First-principles data

At the HSE06 level, Bi₃GaP₄ (Pm, #6) shows an average DOS within approximately ±0.2 eV of the Fermi level of 0.153 states/eV per atom.

According to HISS, ScMoV₄ (F4̄3m, #216) (on the lattice of ScMoCr4) has an average DOS within approximately ±0.2 eV of the Fermi level of 1.359 states/eV per atom.

At the LDA level, Mo₄AlC₂As (P6̄m2, #187) (on the lattice of Nb4AlC2As) shows an average DOS within approximately ±0.2 eV of the Fermi level of 0.676 states/eV per atom.

At the HSE06 level, AgY4Ga3 (P4/mmm) shows an average DOS within approximately ±0.2 eV of the Fermi level of 0.411 states/eV per atom.

At the AM05 level, NiCr (Pmma, #51) shows an average DOS within approximately ±0.2 eV of the Fermi level of 1.104 states/eV per atom and an avg. Fermi velocity vF of 2.115 10⁵ m/s.

At the AM05 level, Ti₆GaAs₂ (P6̄2m, #189) shows an average DOS within approximately ±0.2 eV of the Fermi level of 0.423 states/eV per atom.

According to OFR2, rock salt TaC (Fm3̄m, #225) (+4.5% uniaxial strain along [110]) has an average DOS within approximately ±0.2 eV of the Fermi level of 0.324 states/eV per atom, an avg. Fermi velocity vF of 9.151 10⁵ m/s, a directionally averaged bare plasma frequency of 8.073 eV, a direction-averaged ρλ of 7.077 10⁻¹⁶ Ω m² and a uniaxial stress (+ tensile, − compressive) of 19.59 GPa. When unstrained TaC (Fm-3m) is measured, the plasma energy is 7.9 eV (fit to optical phase data).

At the LDA level, ordered Hf₀.₅Zr₀.₅Rh₂ (F4̄3m, #216) shows an average DOS within approximately ±0.2 eV of the Fermi level of 0.994 states/eV per atom.

At the r²SCAN+SOC level, Os₃As₂ (P3̄m1, #164) (+4.5% shear strain between [0001] and [11-20]) shows an average DOS within approximately ±0.2 eV of the Fermi level of 0.692 states/eV per atom, an energy difference ΔE with respect to the unstrained lattice of 8.784 meV per atom and a shear stress of 3.923 GPa.

At the r2SCAN level, WNi₄ (R3̄m, #166) (remark: doubtful) shows an average DOS within approximately ±0.2 eV of the Fermi level of 1.211 states/eV per atom.

At the AM05 level, Y₂ZnGa (P4/mmm, #123) shows an average DOS within approximately ±0.2 eV of the Fermi level of 0.689 states/eV per atom and an avg. Fermi velocity vF of 3.401 10⁵ m/s.

At the PBEsol level, ScCd₂ (P6/mmm, #191) shows an average DOS within approximately ±0.2 eV of the Fermi level of 0.773 states/eV per atom, an avg. Fermi velocity vF of 4.739 10⁵ m/s, a modulus of rigidity (Hill average) of 38.95 GPa, a Hill-averaged Young's modulus of 99.19 GPa, a single-crystal elastic constant C11 of 150.7 GPa and a single-crystal elastic constant C12 of 55.05 GPa.

According to r²SCAN+rVV10, Ti₂SSeTe₂ (P3m1, #156) (-3.6% biaxial strain in the (0001) plane) has an average DOS within approximately ±0.2 eV of the Fermi level of 0.430 states/eV per atom, an energy difference ΔE with respect to the unstrained lattice of 24.78 meV per atom and an average in-plane stress (tensile positive) of -4.723 GPa.

At the SG4 level, TiPtAuCu (I4̄m2, #119) shows an average DOS within approximately ±0.2 eV of the Fermi level of 0.792 states/eV per atom, an avg. Fermi velocity vF of 1.621 10⁵ m/s, a directionally averaged bare plasma frequency of 1.857 eV, an ab-plane unscreened plasma frequency of 2.065 eV, a c-axis Drude plasma frequency of 1.349 eV and a direction-averaged ρλ of 36.58 10⁻¹⁶ Ω m².

At the revTPSS level, TiAlC2 (P4/mmm) (on the lattice of HfAlC2) shows an average DOS within approximately ±0.2 eV of the Fermi level of 0.556 states/eV per atom and an avg. Fermi velocity vF of 4.239 10⁵ m/s.

At the LDA level, K₂AlF₆ (P3̄m1, #164) shows an average DOS within approximately ±0.2 eV of the Fermi level of 1.347 states/eV per atom.

At the PBEsol level, ZrAuGa (C2/m) shows an average DOS within approximately ±0.2 eV of the Fermi level of 0.694 states/eV per atom, a modulus of rigidity (Hill average) of 55.78 GPa, a Hill-averaged Young's modulus of 148.1 GPa, a directionally averaged bare plasma frequency of 4.029 eV, a direction-averaged ρλ of 12.59 10⁻¹⁶ Ω m² and a Poisson's ratio (Voigt–Reuss–Hill average) of 0.328.

At the HSE12 level, HfZr₃C₂N₂ (Pmmm, #47) shows an average DOS within approximately ±0.2 eV of the Fermi level of 0.175 states/eV per atom.

At the r²SCAN+rVV10 level, alpha-TiPt shows an average DOS within approximately ±0.2 eV of the Fermi level of 0.852 states/eV per atom and an avg. Fermi velocity vF of 3.747 10⁵ m/s.

At the PBEsol level, RuSeF (P3m1) (on the lattice of RuSF) (remark: doubtful: the run may have ended in a false, metastable or unconverged electronic or spin state) shows an average DOS within approximately ±0.2 eV of the Fermi level of 1.736 states/eV per atom, an avg. Fermi velocity vF of 1.193 10⁵ m/s and a highest spin moment of any atom of 0.000 Bohr magnetons.

At the r²SCAN+SOC level, TaGa₂Al₃ (P4̄m2, #115) shows an average DOS within approximately ±0.2 eV of the Fermi level of 0.438 states/eV per atom.

According to HSEsol, gamma-TiAl has an average DOS within approximately ±0.2 eV of the Fermi level of 0.550 states/eV per atom and an avg. Fermi velocity vF of 5.459 10⁵ m/s.

At the PBEsol+SOC level, A15 Ta₃Au (+0.5% uniaxial strain along [001]) shows an average DOS within approximately ±0.2 eV of the Fermi level of 1.361 states/eV per atom.

According to HSE03, MoAl₅ (Amm2, #38) has an average DOS within approximately ±0.2 eV of the Fermi level of 0.389 states/eV per atom.

At the PBEsol level, V₂MoAu (P4/mmm, #123) (on the lattice of Ti2MoAu) shows an average DOS within approximately ±0.2 eV of the Fermi level of 1.209 states/eV per atom and an avg. Fermi velocity vF of 2.497 10⁵ m/s.

According to rMS-RPBEl, Ru₂Ir₂Co (Immm, #71) has an average DOS within approximately ±0.2 eV of the Fermi level of 0.990 states/eV per atom, a spin polarization near the Fermi level of -3.47 % and a highest spin moment of any atom of 1.226 Bohr magnetons.

At the v2-sregTM level, CrIr3 (Pm-3m) (+0.75% biaxial strain in the (110) plane) shows an average DOS within approximately ±0.2 eV of the Fermi level of 0.712 states/eV per atom, an avg. Fermi velocity vF of 5.561 10⁵ m/s, a spin polarization near the Fermi level of 42.97 % and a highest spin moment of any atom of 2.007 Bohr magnetons.

At the r2SCAN level, BaMgCd (P6̄m2, #187) (on the lattice of BaMgAg) shows an average DOS within approximately ±0.2 eV of the Fermi level of 0.986 states/eV per atom, an avg. Fermi velocity vF of 4.213 10⁵ m/s, a directionally averaged bare plasma frequency of 4.353 eV, an ab-plane unscreened plasma frequency of 4.520 eV, a c-axis Drude plasma frequency of 3.999 eV and a direction-averaged ρλ of 15.49 10⁻¹⁶ Ω m².

At the PBEsol level, Ta₂WV₂C₅ (P3m1, #156) shows an average DOS within approximately ±0.2 eV of the Fermi level of 0.778 states/eV per atom, a modulus of rigidity (Hill average) of 145.6 GPa, a Hill-averaged Young's modulus of 379.3 GPa, a single-crystal elastic constant C11 of 545.8 GPa, a single-crystal elastic constant C12 of 190.2 GPa and a single-crystal elastic constant C13 of 166.6 GPa.

According to HSE06, Ni₂B (I4/mcm, #140) (-2.4% uniaxial strain along [001]) has an average DOS within approximately ±0.2 eV of the Fermi level of 0.393 states/eV per atom, an energy difference ΔE with respect to the unstrained lattice of 4.631 meV per atom and a uniaxial stress (+ tensile, − compressive) of -6.797 GPa.

At the HSEsol level, Pt7Ni2 (P-31m) shows an average DOS within approximately ±0.2 eV of the Fermi level of 0.501 states/eV per atom, a spin polarization near the Fermi level of -5.12 % and a highest spin moment of any atom of 1.446 Bohr magnetons.

At the AM05 level, MnGa2Sn6 (P-62m) (remark: not the ground state) shows an average DOS within approximately ±0.2 eV of the Fermi level of 0.580 states/eV per atom and a highest spin moment of any atom of 2.363 Bohr magnetons.